Calculated properties

Measurements on Mn (I-43m) at ambient pressure find a volume of 12.21 Å³/atom (298 K, diffraction). Calculations on Mn [P6₃/mmc, #194] (at p = 10 GPa) with r²SCAN yield a volume per atom of 10.1 Å3/atom.
Calculations on Li₂MgNi₃H₉ [P3̄m1, #164] (ε_biax = +3% in the (0001) plane) with vdW-DF-C09 yield a mean density of states in a window of roughly ±0.4 eV centred on EF of 0.142 states/eV per atom, an energy relative to the unstrained structure of 6.728 meV per atom and an average in-plane stress (tensile positive) of 5.066 GPa.
With optB86b-vdW, we obtain for delta′-NbN [P6₃/mmc, #194] (at p = 1.5 GPa) a mean density of states in a window of roughly ±0.2 eV centred on EF of 0.311 states/eV per atom and an average Fermi velocity of 4.244 10⁵ m/s.
With rVV10, we obtain for HfReSe3Te [Pm] a formation energy of -0.49 eV atom⁻¹.
With mBEEF, we obtain for YAgO2 [R-3m] a me* of 0.64 m0.
With PET-OMAD-S (machine-learned potential), we obtain for chalcopyrite CdGeP₂ (ε_biax = +1.6% in the (110) plane) an energy relative to the unstrained structure of 4.712 meV per atom and an average in-plane stress (tensile positive) of 2.094 GPa.
With GGA-PBEsol, we obtain for Ti₃Cu₇ [C2/m, #12] (fixed Ti₃Al₇ cell) a total magnetic moment per atom of 0.30 μB/atom.
Calculations on Nb₅Te₂ [I4/mmm, #139] (ε_biax = +2% in the (001) plane) with vdW-DF-cx yield a computed VBM–CBM gap of 0.00 eV.
Calculations on Hf₄Ru₂NiGa [R3̄m, #166] with vdW-DF3-opt2 yield a mean density of states in a window of roughly ±0.2 eV centred on EF of 0.695 states/eV per atom.
Calculations on HgGe3C2 [P3m1] (on the lattice of PbGe3C2) with r²SCAN yield an average nearest-neighbour interatomic distance of 2.023 Å and a mean distance d_avg of the 3 nearest atoms from the Hg site of 2.295 Å.
With HISS, we obtain for CaGe2S3 [P-3m1] a computed VBM–CBM gap of 1.63 eV.
Measurements on Co2MnGa (Fm-3m) find a = 5.77 Å (L21, 298 K). With GGA-PBEsol, we obtain for Heusler Co₂MnGa an a-axis lattice constant of 5.633 Å, a density of 9.013 g cm⁻³, an average nearest-neighbour interatomic distance of 2.439 Å, a shortest bond length from Ga to its first coordination sphere of 2.439 Å and a longest Ga–neighbour distance in the first coordination sphere of 2.439 Å.